Computed values

When orthorhombic Sr3GeNb2O10 (space group Cmcm) is calculated with r2SCAN (remark: without LO-TO splitting), the top optical phonon is 864 cm⁻¹. When monoclinic InAuCl4 (space group C2/c) is calculated with r2SCAN+rVV10 (remark: without LO-TO splitting), the top optical phonon is 323 cm⁻¹. We ran r2SCAN on alpha-NaVO3 (space group C2/c) (remark: without LO-TO splitting) and found that its top optical phonon is 993 cm⁻¹. When orthorhombic SrRa2Cl6 (space group Immm) is calculated with r2SCAN+rVV10 (remark: without LO-TO splitting), the top optical phonon is 192 cm⁻¹. When orthorhombic Sc2MgO4 (space group Imma) is calculated with r2SCAN (remark: without LO-TO splitting), the top optical phonon is 704 cm⁻¹. We ran r2SCAN on BaGa12O19 (space group P63mc) (remark: without LO-TO splitting) and found that its top optical phonon is 753 cm⁻¹. We ran HSE06 on BeP2 (space group I41/amd) (remark: without LO-TO splitting) and found that its top optical phonon is 706 cm⁻¹. We ran r2SCAN+rVV10 on tetragonal ZnAgTlTe2 (space group I-4m2) (remark: without LO-TO splitting) and found that its top optical phonon is 150 cm⁻¹. We ran r2SCAN+rVV10 on tetragonal beryllium metaphosphate (space group I-42m) (remark: without LO-TO splitting) and found that its top optical phonon is 1329 cm⁻¹. We ran r2SCAN on trigonal strontium gallium germanate (space group P321) (remark: without LO-TO splitting) and found that its top optical phonon is 848 cm⁻¹. When trigonal Ti2KN3 (space group P-3m1) is calculated with PBEsol (remark: without LO-TO splitting), the top optical phonon is 669 cm⁻¹. We ran r2SCAN+rVV10 on orthorhombic TlPSe2S (space group Cmmm) (remark: without LO-TO splitting) and found that its top optical phonon is 540 cm⁻¹. When Tl3InCl4 (space group Im-3m) is calculated with r2SCAN+rVV10 (remark: without LO-TO splitting), the top optical phonon is 101 cm⁻¹. When HgTeO3 (space group P21) is calculated with r2SCAN+rVV10 (remark: without LO-TO splitting), the top optical phonon is 765 cm⁻¹. We ran r2SCAN+rVV10 on orthorhombic ZnYCsSe3 (space group Cmcm) (remark: without LO-TO splitting) and found that its top optical phonon is 239 cm⁻¹. We ran r2SCAN on rhombohedral LaRbO2 (space group R-3m) (remark: without LO-TO splitting) and found that its top optical phonon is 418 cm⁻¹. We ran r2SCAN+rVV10 on Bi2O2(C4O4) (space group C2/m) (remark: without LO-TO splitting) and found that its top optical phonon is 1813 cm⁻¹. We ran r2SCAN on trigonal Cu3CsO2 (space group P-3m1) (remark: without LO-TO splitting) and found that its top optical phonon is 627 cm⁻¹. When filled beta-cristobalite-type TaCsN2 (space group Fd-3m) is calculated with r2SCAN (remark: without LO-TO splitting), the top optical phonon is 1123 cm⁻¹. When rutile-type zirconium dioxide is calculated with PBEsol (remark: without LO-TO splitting), the top optical phonon is 767 cm⁻¹. Measurements on ZrO2 (monoclinic, P21/c) find a highest zone-centre phonon of 753 cm⁻¹ (powder, Raman spectroscopy). When tetragonal LTB (space group I41cd) is calculated with r2SCAN+rVV10 (remark: without LO-TO splitting), the top optical phonon is 1512 cm⁻¹. In the lab, it shows a highest zone-centre phonon of 1428 cm⁻¹ (Raman scattering). When trigonal BiLi3Se2Br2 (space group P3m1) is calculated with r2SCAN+D4 (remark: without LO-TO splitting), the top optical phonon is 387 cm⁻¹. When Ag2AlBSe4 (space group I-4) is calculated with r2SCAN+rVV10 (remark: without LO-TO splitting), the top optical phonon is 545 cm⁻¹. We ran r2SCAN+rVV10 on triclinic MoSe2O7 (space group P1) (remark: without LO-TO splitting) and found that its top optical phonon is 991 cm⁻¹.